Computed values

formula	symmetry	case	theory	remark	result	lab value
monoclinic Cd3PBrI2	No. 6	using the Cd3PClI2 cell parameters	PBEsol	-	theoretical band gap 1.23 eV	-
HfSc2Ru3	P4/mmm	-	PBEsol	-	minimum optical phonon frequency ω_min at the Γ point (imaginary modes negative) 78.54 cm-1; e-ph resistivity at 300 K (I ∥ c) 5.871 μΩ·cm; mean free path of electrons at 300 K 16.68 nm	-
rhombohedral indium oxide	-	+1.5% biaxial strain parallel to (11-20), zero out-of-plane strain	DD-RSH-CAM+SOC	-	theoretical smallest direct gap 3.510 eV	unstrained In2O3 (bixbyite, Ia-3): band gap 2.9 eV (direct)
orthorhombic BaYCuS3	No. 63	sheared by +3.38% between the [001] and [010] axes	r²SCAN	-	E_strain 1.061 meV atom⁻¹; shearing stress 0.448 GPa	-
orthorhombic SrZnGa2Sn	No. 44	-	PBEsol	-	speed of sound (longitudinal, polycrystalline) 3.672 km/s; polycrystalline transverse sound velocity 1.893 km/s; Debye temperature derived from elastic moduli 224.6 K	-
LiNbO2	P63/mmc	+2% biaxial strain in the (10-10) plane, other dimensions held	PBEsol	-	static εr 17.0	-
TiP-type zirconium monoarsenide	-	sheared by +1.8% between the [11-20] and [0001] axes	SCAN+rVV10	-	mean density of states in a window of roughly ±0.2 eV centred on EF 0.303 states/eV per atom; E_strain 2.410 meV atom⁻¹; shearing stress 2.119 GPa	-
hexagonal yttrium fluoroselenide (YSeF)	No. 187	-	HLE16	-	average electronic part of the relative permittivity 6.035; long-wavelength index of refraction (isotropic average) 2.457	-
TiGaO3	R-3	-	r²SCAN	-	cell volume per atom 10.1 Å³ per atom	-
B19 TiAu	Pmma	-	AM05	-	cell volume per atom 16.3 Å³ per atom	TiAu (Pm-3m): volume 17.23 Å³/atom (diffraction)
orthorhombic Sn2Ge4SiC	No. 42	under uniaxial strain of +2.4% in the [001] direction	SevenNet-0 (machine-learned potential)	doubtful: it relaxed to a cell whose proportions differ from the given one's by over 8%; without LO-TO splitting	highest Γ-point phonon frequency 529 cm-1	-
orthorhombic RuCuAl	No. 63	-	r2SCAN+rVV10	-	enthalpy of formation -0.19 eV/atom	-